Simulation summary

formula & space group & case & expt. & method & remark & atomic volume [Å3/atom] \\
\hline
YAlSi2O7 & C2 & - & - & PBE & - & 11 \\
half-Heusler SnPtMn & F-43m, no. 216 & -1% isotropic strain within the (111) plane & unstrained SnPtMn (F-43m): volume 20.48 Å³/atom (diffraction) & PBEsol & - & 19 \\
BiAgSr & P63/mmc, no. 194 & - & volume 29.10 Å³/atom (diffraction) & PET-OMAD-S (machine-learned potential) & - & 29 \\
Sn2CGe & P-4m2, no. 115 & at a pressure of 4 GPa & - & r2SCAN & - & 21 \\
CuAu2Co & C2/m, no. 12 & at a pressure of 3 GPa & - & PET-OMat-S (machine-learned potential) & - & 15 \\
Sn2PbBaO6 & Amm2, no. 38 & -0.5% isotropic strain within the (001) plane & - & PBEsol & - & 14 \\
Sn2SbS2Br3 & Cmc21, no. 36 & - & - & rev-vdW-DF2 & - & 29 \\
GeSi2 & Imm2, no. 44 & - & - & PET-OMAD-S (machine-learned potential) & - & 21 \\
ordered In0.5Al0.5N & P3m1, no. 156 & - & - & r2SCAN & - & 13 \\
cerium(IV) oxide & I41/amd, no. 141 & - & CeO2 (Fm-3m): volume 13.18 Å³/atom (298 K, diffraction) & PBEsol & - & 18 \\
Ti8Li3O16 & P-4m2, no. 115 & ε_[001] = +1.5%, uniaxial & - & PBEsol & - & 11 \\
MnSbSe2I & C2/m & no spin & MnSbSe2I (C2/m): volume 27.15 Å³/atom (153 K, diffraction) & r2SCAN & - & 24 \\
AlBiCe2O6 & P4/mmm, no. 123 & - & - & PBEsol & - & 14 \\
ordered GaTe0.5Se0.5 & P3m1, no. 156 & - & - & MACE-MPA-0+D3(BJ) (machine-learned potential) & - & 27 \\
ordered Sn0.5Ge0.25Si0.25 & P3m1, no. 156 & -0.75% isotropic strain within the (0001) plane & - & PBE & - & 29 \\
Ni2RuGe & Fm-3m, no. 225 & - & - & RPBE & - & 13 \\
B2 nickel monoaluminide & Pm-3m, no. 221 & ε_[111] = +2%, uniaxial & unstrained NiAl (Pm-3m): volume 11.96 Å³/atom (diffraction) & LDA & - & 11 \\
NiPt2CoSi4 & Pm, no. 6 & - & - & MACE-MPA-0 (machine-learned potential) & - & 14 \\
ZnMg5O6 & P31m, no. 157 & at a pressure of 15 GPa & - & PET-OMAD-S (machine-learned potential) & - & 10 \\
ordered Zr0.5Ti0.5O2 & Cm, no. 8 & +3% isotropic strain within the (001) plane & - & PET-OMat-S+D3(BJ) (machine-learned potential) & doubtful & 14 \\
Zr2CSi & R-3m & - & - & revPBE & - & 16 \\
Ir4GdB4 & P42/n, no. 86 & - & - & PBE+U & - & 13 \\
NaLiTaNbO6 & R3 & - & - & PBEsol & - & 12 \\
In4Te2SeS & P3m1, no. 156 & +0.75% isotropic strain within the (0001) plane & - & PBE+D3(BJ) & - & 31 \\